Calculated properties

crystal, space group, functional, remark, net magnetic moment [μB/atom], experiment
Sr₄FeBe(CN)₄, C2/m, r²SCAN, -, 0.00, -
AgAl3As2Se2, P-4m2, r²SCAN, -, 0.00, -
spinel MnSc₂Se₄, -, r²SCAN, -, 0.00, "saturation moment per atom = 0.6786 μB (single crystal, in a saturating field, 0.5 K, pulsed-field magnetization to 23 T)"
CrV₄N₅, P6̄m2, GGA-PBE, -, 0.00, -
Ta₃Co₂Ge₃C, P6₃/mcm, r²SCAN, -, 0.00, -
LaSbSe, P4/nmm, GGA-PBE, -, 0.00, -
G-phase Zr₆Ni₁₆Ge₇, -, r²SCAN, -, 0.00, -
La₂TeI₂, R3̄m, r2SCAN+D3, -, 0.00, -
Sr2Rh, Pnma, r²SCAN, -, 0.00, -
IrZnB, Fdd2, GGA-PBE, -, 0.00, -
cesium sulfide, P6₃/mmc, r2SCAN+rVV10, -, 0.00, -
Cs₂RbGdCl₆, Fm3̄m, r²SCAN, -, 0.70, -
LiEu₂Pt₃, R3̄m, r²SCAN, -, 2.35, -
ordered Rb₀.₅Li₀.₅F, C2/c, r2SCAN0, -, 0.00, -
LiCuVF₇, C2, r2SCAN+U, -, 0.00, -
Ba3Zn2AlSi3, P-62m, r²SCAN, -, 0.00, -
RbCo₄O₈, I4/m, r²SCAN, the magnetic order is undecided, 0.00, -
Na₆AgCl₈, I4/mmm, r²SCAN, -, 0.00, -
BaPdH₆, R3̄m, r²SCAN, -, 0.00, -
Ag₂SnSe₃, Cmc2₁, r2SCAN+rVV10, -, 0.00, -
chromium(II) fluoride, Cmce, r2SCAN+U, -, 0.00, -
FeVF₆, P4/mmm, r2SCAN+U, -, 0.00, -
FeGe₃O₈, P2/m, r2SCAN+U, -, 0.00, -
ordered Cs₀.₅Li₀.₅Cl, P3₂21, r2SCAN+rVV10, -, 0.00, -
Sr8Fe2As2O7, R-3m, r²SCAN, -, 0.00, -
Sn₃Ir₂Te₃, R3̄, GGA-PBE, -, 0.00, -
CuZn2Ti2F14, P21, r2SCAN+U, -, 0.00, -
BaSbO₃, R3̄, r²SCAN, -, 0.00, -
LaMgRh₃Ga, P6̄m2, r²SCAN, -, 0.00, -
CaOs₄Al₈, I4/mmm, r²SCAN, -, 0.00, -
K₂NiPdF₆, Pmn2₁, r2SCAN+U, -, 0.00, -
Na₂GdI₅, C2/m, r2SCAN+rVV10, -, 0.00, -